Computed values

| formula | symmetry | theory | r2SCAN band gap before spin-orbit correction [eV] | measured |
|---|---|---|---|---|
| C14H11Br2Cu2N5 | P-1 | DFT-r2SCAN | 0.50 | - |
| GaAl<sub>3</sub>O<sub>6</sub> | R-3, No. 148 | DFT-r2SCAN | 5.83 | GaAl3O6 (alloy, R-3c): band gap = 7.88 eV (film, XPS energy-loss onset) |
| BaCaZr2O6 | Imm2 | DFT-r2SCAN | 4.26 | - |
| C8H16Br2S2Se | C2/c | DFT-r2SCAN | 2.32 | - |
| AgS<sub>2</sub>IO<sub>8</sub> | C2/m, No. 12 | DFT-r2SCAN | 1.89 | - |
| Ca4BiAsI2 | P2/m | DFT-r2SCAN | 1.21 | - |
| C<sub>16</sub>H<sub>11</sub>N<sub>3</sub>O<sub>2</sub> | P-1, No. 2 | DFT-r2SCAN | 1.10 | - |
| BiPoI | P3m1, No. 156 | DFT-r2SCAN | 0.99 | - |
| NaIn<sub>2</sub>PaBr<sub>8</sub> | P2/m, No. 10 | DFT-r2SCAN | 0.46 | - |
| CICl<sub>2</sub>F<sub>3</sub> | Cmce, No. 64 | DFT-r2SCAN | 2.45 | - |
| Mg<sub>4</sub>SnSi | P4/mmm, No. 123 | DFT-r2SCAN | 0.18 | - |
| Sr<sub>3</sub>As<sub>2</sub> | I-42d, No. 122 | DFT-r2SCAN | 0.28 | - |
| K3LiP2O7 | C2221 | DFT-r2SCAN | 5.79 | - |
| C<sub>20</sub>H<sub>14</sub>ClN | P-1, No. 2 | DFT-r2SCAN | 3.08 | - |
| Lu<sub>6</sub>Si<sub>4</sub>O<sub>17</sub> | P2/c, No. 13 | DFT-r2SCAN | 5.02 | - |
| KRhCdH<sub>6</sub> | P312, No. 149 | DFT-r2SCAN | 2.59 | - |
| KInCl<sub>2</sub>F<sub>2</sub> | P4/mmm, No. 123 | DFT-r2SCAN | 3.99 | - |
| C12H15N5O8 | P-1 | DFT-r2SCAN | 3.06 | - |
| WMoTe<sub>2</sub>Se<sub>2</sub> | P3m1, No. 156 | DFT-r2SCAN | 0.68 | - |
| C<sub>20</sub>H<sub>34</sub>N<sub>4</sub>O<sub>8</sub> | P-1, No. 2 | DFT-r2SCAN | 3.70 | - |
| C<sub>18</sub>H<sub>22</sub>N<sub>4</sub>O<sub>4</sub> | P-1, No. 2 | DFT-r2SCAN | 2.00 | - |
| C<sub>8</sub>H<sub>6</sub>O<sub>2</sub>N<sub>2</sub>S<sub>4</sub> | P-1, No. 2 | DFT-r2SCAN | 1.25 | - |
| AgBiS2 | R-3m | DFT-r2SCAN | 0.78 | AgBiS2 (phase not stated): band gap = 0.9 eV (reflectivity) |
| Bi<sub>2</sub>ZnF<sub>8</sub> | C2/m, No. 12 | DFT-r2SCAN | 5.09 | - |
| Li<sub>2</sub>HfCl<sub>6</sub> | P-31c, No. 163 | DFT-r2SCAN | 4.53 | - |
| HgP<sub>2</sub>H<sub>4</sub> | Cc, No. 9 | DFT-r2SCAN | 2.78 | - |
| Ag2AuPSe4 | I-4 | DFT-r2SCAN | 0.27 | - |
| Na<sub>2</sub>HgOCl<sub>2</sub> | Cmcm, No. 63 | DFT-r2SCAN | 3.60 | - |
| CH<sub>5</sub>FO<sub>4</sub>PSc | P2<sub>1</sub>2<sub>1</sub>2<sub>1</sub>, No. 19 | DFT-r2SCAN | 5.49 | - |
| SnGe<sub>2</sub>Se<sub>2</sub>S | Cmc2<sub>1</sub>, No. 36 | DFT-r2SCAN | 1.28 | - |
| Y<sub>2</sub>SnS<sub>4</sub> | Fd-3m, No. 227 | DFT-r2SCAN | 1.51 | - |
| Li<sub>2</sub>Ba<sub>2</sub>BiP | P-6m2, No. 187 | DFT-r2SCAN | 0.96 | - |